DFT results

crystal  space group  case  method  mean atomic volume [Å^3/atom]  experiment
Ge2Sn3SiN8  Pm, #6  +1.5% (100) biaxial strain  PET-MAD-S 1.6 (machine-learned potential)  14  -
AgFeO2  Cmcm  +3% uniaxial strain along [100]  PET-OMat-S (machine-learned potential)  13  unstrained AgFeO2 (R-3m): volume 12.39 Å³/atom (diffraction)
1T-SnSSe  -  -  PBE+D3(BJ)  24  -
15R-zinc(II) sulfide  -  -2% (0001) biaxial strain  Stillinger-Weber (force field)  19  unstrained ZnS (15-layer polytype, R3m): volume 19.85 Å³/atom (diffraction)
In2AgNi  P2/m, #10  -  LDA  19  -
Zn3YPAs2  P-6m2, #187  +1.5% (11-20) biaxial strain  LDA  25  -
AlBN2  P-6m2, #187  -  PBE+D3(BJ)  12  -
Ga5ScN6  Cm, #8  -  GFN1-xTB (tight binding)  12  -
wurtzite indium(III) antimonide  P63mc, #186  ε_[1-100] = +1.6%, uniaxial  BLYP  40  unstrained InSb (F-43m): volume 34.12 Å³/atom (diffraction)
PtCo3Si4  R3, #146  -  PBE  12  -
SrAl2ZrO6  R32  -  PBE  11  -
NiCoRuSi6  P3m1, #156  ε_[1-100] = +2%, uniaxial  PBEsol  13  -